Calculated properties

Calculations on Hf2ZrNbO8 (P-4m2) (+1.2% biaxial strain in the (001) plane) with PET-OMat-S (machine-learned potential) yield an atomic volume of 11.5 Å3/atom.
With PBEsol, we obtain for ZrCo$_2$BaO$_6$ (P4/mmm, tetragonal) an atomic volume of 10.4 Å3/atom.
With PBEsol, we obtain for orthorhombic AuTe₂I (Pmma) (ε_biax = +3% in the (010) plane) an atomic volume of 31.2 Å3/atom. Experimentally, unstrained AuTe2I (Pmma) has a volume of 30.24 Å³/atom (diffraction).
Calculations on CoMn$_2$O$_3$ (Immm, orthorhombic) (under biaxial strain of -0.8% in the (001) plane) with rigid-ion Morse (force field) yield an atomic volume of 10.4 Å3/atom.